First-principles data

Compound	Symmetry	Case	Functional	Remark	Result	experiment
NbTiO₄	Cmmm	-	PBE	doubtful: it includes the strain energy of another functional's geometry	formation energy -2.74 eV per atom	-
WSb₂	C2/m	-	r2SCAN	-	density of states within about 0.4 eV of the Fermi level 0.415 states/eV per atom	-
B₃P₂As	I-4m2	uniaxially strained by -0.5% along [100]	GFN1-xTB (tight binding)	-	hole mass (harmonic mean over directions) 0.222 m_e; energy relative to the unstrained cell 0.316 meV/atom; uniaxial stress, positive in tension -1.650 GPa	-
Mn3PO7	R3m	-	PBE+U	-	formation energy -2.13 eV per atom	-
NdCo4P12	Im-3	-	PBE	-	formation energy -0.56 eV per atom	-
ordered In₀.₇₅Al₀.₂₅Sb	Pmm2	-	r²SCAN+D3(BJ)	-	shear modulus (Hill average) 25.44 GPa; Young's modulus (Hill average) 65.07 GPa; Poisson's ratio (Hill average) 0.279; Vickers hardness (empirical estimate) 3.841 GPa; longitudinal speed of sound in a polycrystal 3.917 km/s	-
Sb2S3	R-3m	-2.4% biaxial strain in the (0001) plane	HSE06	-	theoretical band gap 0.61 eV	unstrained Sb2S3 (stibnite, orthorhombic, Pnma): band gap = 1.71 eV (powder, UV-vis reflectance)
TaSi	P6₃/mmc	pressure: 3 GPa	r2SCAN	without LO-TO splitting	highest zone-center phonon frequency 477 cm⁻¹	-